PBEsol run on smithsonite (ZnCO₃), at a pressure of 3 GPa finished: lowest optical phonon at the zone centre (negative if imaginary) = 147.3 cm⁻¹, mean lattice thermal conductivity at 300 K = 6.370 W/(m K), lattice thermal conductivity across the c axis at 300 K = 6.219 W/(m K), lattice thermal conductivity along the c axis at 300 K = 6.671 W/(m K), mean lattice thermal conductivity at 300 K with a single isotope of each element = 6.478 W/(m K) [observed: ZnCO3 (R-3c): thermal conductivity 3.31 W/(m K) (polycrystal, 99% dense, 308 K, measured on a machined disk); ZnCO3 (smithsonite, R-3c) at ambient pressure: thermal conductivity 2.56 W/(m K) (298 K)]
GW (G0W0 from HSE06) run on chalcopyrite ZnSnAs₂ [I4̄2d], biaxially strained by -1% in the (001) plane finished: computed smallest direct gap = 0.790 eV [observed: unstrained ZnSnAs2 (I-42d): band gap 0.59 eV (single crystal)]
r2SCAN run on Zr₂InMg [P4/mmm] finished: volume = 22.2 Å³/atom
HSE03 run on Sc3InN4 [I4/mmm] finished: computed band gap = 1.41 eV
optB88-vdW run on LiCd2InTe4 [I-42m] finished: hole mass (harmonic mean over directions) = 0.234 m_e, shear modulus (Hill average) = 12.32 GPa, Young's modulus (Hill average) = 32.66 GPa, elastic constant C11 = 40.49 GPa, elastic constant C12 = 25.33 GPa, elastic constant C13 = 26.49 GPa
HSE06 run on PdCu₂Sn₂ [P6̄m2] finished: volume = 18.1 Å³/atom
SCAN run on SnCdSeTe [P6₃mc], with the lattice vectors of SnZnSeTe finished: computed band gap = 0.41 eV
PBEsol+D3 run on K2CdBrCl3 [Cm] (remark: doubtful: it includes the strain energy of another functional's geometry) finished: energy of mixing from K2CdBr4 and K2CdCl4 in the C2/m structure = 6.711 meV/atom
HSE06 run on Fr₂MoOI₅ [I4mm], uniaxial [110] strain of -4.5%, laterally clamped (remark: not the ground state) finished: magnetic moment = 0.11 μB/atom
PET-OMat-S (machine-learned potential) run on HfPdGe [F4̄3m] (remark: without LO-TO splitting) finished: highest zone-center phonon = 196 cm-1
r2SCAN run on GaAlAsSb [P3m1], biaxially strained by -3.6% in the (0001) plane finished: volume = 24.4 Å³/atom
r2SCAN run on β-cristobalite SiO₂ [I4̄2d] finished: density = 2.213 g/cm³, mean distance to the nearest neighbour = 1.613 Å, lattice constant a = 4.962 Å, lattice constant c = 7.325 Å, mean distance from O to its 2 nearest neighbours = 1.613 Å [observed: a = 5.07, c = 7.17 Å (β-cristobalite); SiO2 (hexagonal quartz-like): density 2.65 g/cm³]
LDA run on ordered In₀.₃₇₅Ga₀.₆₂₅P [P3m1] (remark: doubtful: it includes the strain energy of another functional's geometry) finished: formation energy = -0.29 eV/atom
PBEsol run on K2TlInCl8 [I-4], at 2 GPa finished: computed smallest direct gap = 2.577 eV
PBEsol run on LaYCu2Ga2 [P-3m1] finished: bulk modulus = 82 GPa
N12 run on Sc₃Se₂Te₂ [C2/m] finished: density of states within about 0.2 eV of the Fermi level = 0.389 states/eV per atom
PET-MAD-S 1.6+D3(BJ) (machine-learned potential) run on HgZn₃S₃Te [R3m], +1.6% [11̄00] uniaxial strain finished: lowest optical phonon at the zone centre (negative if imaginary) = 16.84 cm⁻¹
HSE06 run on SrZnO₂ [Cmcm] finished: formation energy = -2.17 eV/atom
HSE06 run on Ba₂SrSc [P4mm] (remark: doubtful: it includes the strain energy of another functional's geometry) finished: formation energy = 0.24 eV/atom
WC run on Li₃ClI₂ [Imm2], biaxially strained by -0.75% in the (001) plane finished: energy relative to the unstrained cell = 0.128 meV/atom, mean in-plane stress, positive in tension = -0.101 GPa
rev-vdW-DF2 run on Sc₄AgAl₃ [Pmmm] finished: volume = 19.3 Å³/atom
mBEEF run on SrMgAl₄ [P6/mmm], +1% [112̄0] uniaxial strain finished: volume = 22.4 Å³/atom
PET-MAD-S 1.6 (machine-learned potential) run on Ba₃Lu₂O₇ [I4/mmm] (remark: without LO-TO splitting) finished: highest zone-center phonon = 555 cm-1
PET-OMAD-S (machine-learned potential) run on NiCuSn [I4/mmm] (remark: without LO-TO splitting) finished: highest zone-center phonon = 235 cm-1